Computed values

DFT (r2SCAN) predicts that the (110) surface of W$_5$Ir$_4$Ni (space group #123) (film thickness 5.8 Å) has a computed band gap E$_g$ of 0.0 eV.
rev-vdW-DF2 gives Sc$_6$SiGe$_2$Br$_6$ (space group #12) a computed band gap E$_g$ of 0.0 eV.
hybrid DFT (HSE06) gives the (10-10) surface of CdSnCl$_6$ (space group #148) (film thickness 9.0 Å) a computed band gap E$_g$ of 2.8 eV.
HSE12s predicts that the (010) surface of HfNb$_{11}$ (space group #65) (film thickness 20.9 Å) has a computed band gap E$_g$ of 0.0 eV.
hybrid DFT (HSE06) gives the (110) surface of Ru2RhNi2Al5 (space group P4mm) (6.3 Å film) a computed band gap E$_g$ of 0.0 eV.
HSE12s predicts that Zr6AlGaSe2 (space group Amm2) has a computed band gap E$_g$ of 0.0 eV.
hybrid DFT (HSE06) predicts that the (110) surface of HfAuIn (space group #139) (film thickness 7.2 Å) has a computed band gap E$_g$ of 0.0 eV.
hybrid DFT (HSE06) gives CaPtPdGa$_2$ (space group #129) a computed band gap E$_g$ of 0.0 eV.
hybrid DFT (HSE06) gives the (110) surface of BaGaTaO$_5$ (space group #15) (film thickness 10.7 Å) a computed band gap E$_g$ of 5.2 eV.
hybrid DFT (HSE06) predicts that WCuAl (space group #151) has a computed band gap E$_g$ of 0.0 eV.
DFT (r2SCAN) predicts that a film with its surfaces parallel to the (110) planes of YPd$_2$Sn (thickness ≈ 7 Å, Au substituted for the outermost Pd) has a computed band gap E$_g$ of 0.0 eV.
hybrid DFT (HSE06) predicts that the (100) surface of Ba$_2$Cu$_2$Cd$_2$S$_5$ (space group #12) (film thickness 19.9 Å) has a computed band gap E$_g$ of 2.2 eV. In experiments on bulk Ba2Cu2Cd2S5 (C2/m), the band gap is 2.21 eV (UV-vis diffuse reflectance).